DFT results

crystal & space group & system & method & cell volume per atom [Å³ per atom] & measured \\
\hline
Mg5ZnO6 & R3 & - & PBE & 12 & - \\
C2CrTi & R-3m, #166 & - & PET-OMAD-S (machine-learned potential) & 9 & - \\
zinc-blende CdTe & F-43m & - & r2SCAN & 35 & volume = 34.01 Å³/atom (diffraction) \\
S3W & Pm-3m, #221 & +2.4% equibiaxial strain in (111) & GFN1-xTB (tight binding) & 26 & - \\
NiWO4 & P2/c & -1.5% uniaxial strain along [001] & PET-OMat-S (machine-learned potential) & 11 & unstrained NiWO4 (P2/c): volume = 10.65 Å³/atom (diffraction) \\
GaGe3 & Fm-3m & - & LDA & 18 & - \\
NaLaTi2O6 & P4/mmm & +1% biaxial strain in the (110) plane & PET-OMat-S+D3(BJ) (machine-learned potential) & 12 & - \\
MnFePtCo & Pmmm & +1% biaxial strain in the (100) plane & PET-OMat-S (machine-learned potential) & 12 & - \\